At the PBE level, nickel monoaluminide in P213, No. 198 shows a density of electronic states g(E) within roughly 0.2 eV on either side of the Fermi level of 0.304 states/eV per atom.

According to PBE, ordered Mg0.5Cd0.5S0.5Se0.5 in P3m1, No. 156 has a direction-averaged hole mass m_h (harmonic mean) of 0.512 m₀.

According to PBE+D3(BJ), Cd2HgS2Se in P3m1 (+1.6% biaxial strain in the (0001) plane, other dimensions held) has a lowest optical-branch frequency at the BZ center (negative for an imaginary mode) of 21.33 cm^-1.

According to PBE, ordered W0.5Mo0.5O3 in P4/n, No. 85 (remark: doubtful) has a direction-averaged hole mass m_h (harmonic mean) of 3.084 m₀.

At the B3LYP level, SrMnBi2 in I-4m2, No. 119 (uniaxial strain ∥ [110]: +2.25%) shows a net magnetic moment μ of 0.00 Bohr magnetons per atom.

Measurements on FeBiO3 (R3c) find an ordered moment of 3.7 μB (perovskite, for Fe, neutron diffraction). At the PBEsol level, FeBiO3 in R3c (remark: not the ground state) shows a density of electronic states g(E) within roughly 0.2 eV on either side of the Fermi level of 0.603 states/eV per atom, a spin polarization around the Fermi energy of -64.05 % and a largest single-site spin moment (m_max) of 2.794 Bohr magnetons.

At the PBEsol level, ordered PtGe0.5Si0.5 in Pmn21, No. 31 (biaxial ε_∥ = +1%, (010) plane) shows a density of electronic states g(E) within roughly 0.2 eV on either side of the Fermi level of 0.254 states/eV per atom.

At the PBE level, In2AsSb in C222 (-1.5% uniaxial strain along [100]) shows a density of electronic states g(E) within roughly 0.2 eV on either side of the Fermi level of 0.419 states/eV per atom, a strain energy per atom of 1.226 meV per atom and a uniaxial stress (tension positive) of -0.847 GPa.

At the PBE+D3(BJ) level, ordered Mg0.5Zn0.5SnO2 in P4/nmm, No. 129 shows a volumetric mass density of 5.527 g/cm³, a ⟨d_NN⟩ of 2.068 Å, a length of lattice vector a of 3.879 Å, a c of 15.62 Å and an average distance from the Mg site to its 4 nearest neighbors of 1.999 Å.

Measurements on unstrained GdH3O3 (P63/m) find a density of 5.56 g/cm³. Measurements on unstrained GdH3O3 (P63/m) find a = 6.329, c = 3.631 Å (diffraction). According to PBE, GdH3O3 in P63/m, No. 176 (biaxial ε_∥ = -1%, (0001) plane) has a length of lattice vector a of 6.351 Å, a c of 3.648 Å, a volumetric mass density of 5.429 g/cm³, a ⟨d_NN⟩ of 1.187 Å, a smallest first-neighbour distance of gadolinium of 2.470 Å and a longest center-to-vertex distance in the Gd coordination polyhedron of 2.821 Å.

At the PBEsol level, HfZrCN in R3m, No. 160 (biaxial ε_∥ = -3%, (0001) plane) shows a cell volume per atom of 11.6 Å^3/atom.

According to PBE, ZrCr6Si6 in P6/mmm has a cell volume per atom of 13.1 Å^3/atom.